First-principles data

Sr2BiTaO6 (Amm2), on the lattice of Ba2BiTaO6; HSE06@PBE; calculated band gap: 2.18 eV
tetragonal MnZn (P4/mmm), at the lattice parameters of MnAl; r²SCAN; calculated band gap: 0.00 eV
monoclinic copper mercury scandium telluride CuHgScTe3 (Cm, #8); r²SCAN+SOC; calculated band gap: 0.91 eV
orthorhombic LaPtSi$_{2}$ (Cmcm); LDA; calculated band gap: 0.00 eV
tetragonal Y$_{2}$Pt$_{5}$P$_{2}$ (P4/mmm), at the lattice parameters of Y$_{2}$Rh$_{5}$P$_{2}$; HSE06; calculated band gap: 0.00 eV
tetragonal lead titanate, +1.5% [110]/[001] shear strain; HISS; calculated band gap: 3.81 eV
C7H3F2N (P21/m), at 2 GPa; rVV10; calculated band gap: 3.02 eV
Re8Ge (I4/mmm); BEEF-vdW; calculated band gap: 0.00 eV
triclinic Zn$_{3}$Hg$_{3}$S$_{5}$Se (P1); HSEsol; calculated band gap: 1.43 eV
trigonal MnScSb$_{2}$ (P$\bar{3}$m1); PBEsol+DMFT; calculated band gap: 0.00 eV
TiMnFePt (Pmmm); r²SCAN+SOC (remark: doubtful); calculated band gap: 0.00 eV
Sc4GaC2Bi (P-6m2); HSE06; calculated band gap: 0.00 eV
trigonal Ti$_{3}$Pt$_{2}$NiSi$_{3}$ (P3m1), uniaxial strain ε = -2% along [11$\bar{2}$0]; LAK; calculated band gap: 0.98 eV
In2GaAl2N5 (I-4m2); mBEEF; calculated band gap: 1.38 eV
HfPtO4 (I41md); sX-LDA; calculated band gap: 2.78 eV
tetragonal CaVNO$_{2}$ (I4/mcm); PBEsol+DMFT; calculated band gap: 0.00 eV
tetragonal Ni$_{4}$Re (I4/m); r²SCAN; calculated band gap: 0.00 eV
Si5C2Sn3 (Cm), at 5 GPa; r²SCAN; calculated band gap: 0.00 eV
tetragonal WPd$_{2}$Pt (I4/mmm); SCAN; calculated band gap: 0.00 eV
β-indium monoselenide, uniaxial strain ε = +2% along [0001]; HSE06+D3; calculated band gap: 1.41 eV; vs expt.: InSe (P63/mmc): band gap = 1.34 eV (as the energy of the lowest free exciton, at 17 K, by optical absorption, on a single crystal)
Sr3GeO (Pnma), +1.5% biaxial strain in the (001) plane; HSE06; calculated band gap: 0.88 eV
monoclinic trizinc diantimonide (C2/m), (010)-plane biaxial strain: +1.2%; r²SCAN-L; calculated band gap: 0.00 eV
orthorhombic Mn$_{2}$Fe$_{5}$Co (Imm2); HSE06; calculated band gap: 0.00 eV
hexagonal La$_{5}$ZnPb$_{3}$ (P6$_{3}$/mcm); HSE12; calculated band gap: 0.00 eV